rock-salt tantalum carbide / DFT (PBEsol) / a-axis lattice constant: 4.440 Å / mass density: 14.64 g cm⁻³ / average distance from each atom to its closest neighbor: 2.220 Å / min. Ta–1NN distance: 2.220 Å / longest Ta–X distance (X = first-shell neighbor): 2.220 Å; vs lab value: a = 4.43 Å (fcc, pyrolytic deposit), density 14.65 g/cm³ (NaCl type, X-ray)
MnP-type PdSi [Pnma], at 1.5 GPa / DFT (PBEsol) (remark: doubtful: the k-mesh, or the interpolation on it, may be too coarse) / N(E) within ~0.2 eV of EF: 0.276 states/eV per atom
B₆As₅N [P31m, trigonal] / GFN1-xTB (tight binding) / lowest zone-center optical phonon frequency (negative if imaginary): 149.3 cm-1
Ag₂CuSn [P6̄m2, hexagonal], at the lattice parameters of Pd₂CuSn / DFT (PBE) (remark: doubtful) / average electron speed at the Fermi level: 9.589 10⁵ m/s
In3GaO6 [R3], +1.5% shear strain between [11-20] and [0001] / CHGNet 0.3.0 (machine-learned potential) / energy relative to the unstrained structure: 0.373 meV atom⁻¹ / shearing stress (τ): 0.666 GPa
Ru₈CuAl₇ [I4/mmm, tetragonal] / DFT (PBEsol) / mean atomic volume: 13.1 Å³ per atom
Ti2Mo2CN3 [P3m1], -1% uniaxial strain along [0001] / DFT (PBE) (remark: doubtful) / net spin moment: 0.15 μB per atom
NdRh₂As₂ [P4/nmm, tetragonal] / DFT (PBE) / mean atomic volume: 18.5 Å³ per atom
MgB₂Si₂ [Pnnm, orthorhombic] / MACE-MPA-0 (machine-learned potential) / mean atomic volume: 13.3 Å³ per atom
Ag3Sb [Pmm2] / DFT (PBE) / N(E) within ~0.2 eV of EF: 0.297 states/eV per atom / average electron speed at the Fermi level: 9.203 10⁵ m/s
HfTi₂SiO₈ [Pm, monoclinic] / DFT-LDA (remark: doubtful: the differences between the cells may be largely numerical noise or rounding) / electron effective mass: 1.04 m_e
WC-type zirconium monotelluride, (0001)-plane biaxial strain: +0.75% / DFT (PBE) / average electron speed at the Fermi level: 2.889 10⁵ m/s / energy relative to the unstrained structure: 0.837 meV atom⁻¹ / direction-averaged in-plane stress σip (positive for tension): 0.857 GPa
magnesium germanium nitride [P3m1, trigonal] / r2SCAN meta-GGA / elastic tensor component C33: 290.5 GPa / elastic tensor component C44: 60.36 GPa / Poisson's ratio (Voigt–Reuss–Hill average): 0.269 / longitudinal sound velocity vl (polycrystalline): 7.568 km s⁻¹ / shear sound speed (polycrystalline): 4.257 km s⁻¹ / Debye temperature derived from elastic moduli: 617.2 K
Ca₂TiCrO₆ [P4/mmm, tetragonal], under 12 GPa / DFT (PBE) / N(E) within ~0.2 eV of EF: 0.290 states/eV per atom / spin polarization near the Fermi level: 95.11 % / maximum atom-resolved spin moment: 1.769 μ_B
CaAl₂ [I4/mmm, tetragonal] / PET-OMat-S (machine-learned potential) / formation energy per atom: -0.12 eV per atom; vs lab value: CaAl2 (Fd-3m): formation enthalpy -100 kJ/mol
CuAl2-type chromium diantimonide [I4/mcm, tetragonal], magnetic moments reversed on every other (110) plane / WC / N(E) within ~0.4 eV of EF: 0.680 states/eV per atom / maximum atom-resolved spin moment: 2.266 μ_B; vs lab value: CrSb2 (Pnnm): ordered moment 1.94 μB (for Cr, by neutron diffraction)
Hg2Bi [P6/mmm] / PET-OMAD-S (machine-learned potential) (remark: doubtful: it relaxed to a cell whose proportions differ from the given one's by over 8%) / formation energy per atom: 0.09 eV per atom
HfTiS₄ [P3̄m1, trigonal], (0001)-plane biaxial strain: -2% / optB88-vdW / energy relative to the unstrained structure: 9.554 meV atom⁻¹ / direction-averaged in-plane stress σip (positive for tension): -3.615 GPa
TiNiSi [F-43m] / WC / formation energy per atom: -0.81 eV per atom
AgCuCr2O4 [C2/m] / DFT (PBEsol) / a-axis lattice constant: 11.92 Å / cell parameter along the b axis: 2.969 Å / unit-cell edge length c: 5.118 Å / mass density: 6.283 g cm⁻³ / average distance from each atom to its closest neighbor: 1.940 Å / β (conventional cell): 98.00 degrees
Mg3Sb [Pm-3m] / r2SCAN meta-GGA (remark: doubtful) / average electron speed at the Fermi level: 8.719 10⁵ m/s
Sn4Ge7Si [P3m1] / DFT-LDA / a-axis lattice constant: 4.133 Å / unit-cell edge length c: 20.68 Å / mass density: 5.488 g cm⁻³ / average distance from each atom to its closest neighbor: 2.518 Å / min. Sn–1NN distance: 2.568 Å / longest Sn–X distance (X = first-shell neighbor): 2.706 Å
Cd₄AgGaO₆ [P2/m, monoclinic] / MACE-MPA-0 (machine-learned potential) / mean atomic volume: 13.1 Å³ per atom
AuCuSn2 [P-31m] / DFT (PBE) / N(E) within ~0.4 eV of EF: 0.340 states/eV per atom